| formula | space group | system | observed | method | remark | highest phonon wavenumber at q = 0 (without LO–TO splitting) [cm^-1] |
|---|---|---|---|---|---|---|
| ScZn₃B | Pm3̄m | - | - | DFT-PBEsol | without LO-TO splitting | 577 |
| ordered Hf₀.₅Zr₀.₅O₂ | Pc | (010)-plane biaxial strain: +1%, cell clamped out of plane | - | DFT-r2SCAN | without LO-TO splitting | 746 |
| Cr₃PbP | P4̄2₁m | - | - | PET-OMat-S (machine-learned potential) | without LO-TO splitting | 441 |
| K₃LiCr₂O₈ | P3̄m1 | - | - | DFT-PBE | without LO-TO splitting | 959 |
| antiperovskite Sr₃SnO | Pm3̄m | uniaxial [110] strain of -1% | - | PET-MAD-S 1.6 (machine-learned potential) | without LO-TO splitting | 263 |
| Ge2ZrSiO6 | P4/mmm | - | - | SevenNet-0 (machine-learned potential) | without LO-TO splitting | 961 |
| Se (selenium) | P3₁21 | uniaxial [0001] strain of +2% | unstrained Se (chain-structured selenium, P3121): highest zone-centre phonon = 236 cm⁻¹ (powder, Raman spectroscopy) | PBE+D3(BJ) | without LO-TO splitting | 197 |
| BiAlSb₂ | P4̄m2 | - | - | r2SCAN+rVV10 | without LO-TO splitting | 287 |
| ordered Si₀.₅Ge₀.₅ | P3̄m1 | (112̄0) plane strained biaxially by +2.4% | Si0.5Ge0.5 (diamond-type random alloy, Fd-3m): highest zone-centre phonon = 490 cm⁻¹ (film, 300 K, Raman scattering) | DFT (LDA) | without LO-TO splitting | 472 |
| LuGa3 | Pm-3m | - | - | DFT-r2SCAN | without LO-TO splitting | 186 |
| zinc-blende GaN | F-43m | at 3 GPa | GaN (F-43m) at ambient pressure: highest zone-centre phonon = 552 cm⁻¹ | GFN1-xTB (tight binding) | without LO-TO splitting | 428 |
| 2H-copper indium oxide | - | - | CuInO2 (3-layer polytype, R-3m): highest zone-centre phonon = 678 cm⁻¹ (powder, Raman) | DFT-PBEsol | without LO-TO splitting | 714 |
| CsCl-type InRh | Pm3̄m | - | - | DFT-PBEsol | without LO-TO splitting | 179 |
| Li₂CdSb | Fm3̄m | - | - | DFT-PBEsol | without LO-TO splitting | 293 |
| TiMo | Cmmm | - | - | MACE-MPA-0 (machine-learned potential) | without LO-TO splitting | 230 |
| wurtzite indium antimonide | - | uniaxial [11̄00] strain of +0.8% | unstrained InSb (zincblende, F-43m): highest zone-centre phonon = 179.6 cm⁻¹ (300 K, polarized micro-Raman) | PBE+D3 | without LO-TO splitting | 174 |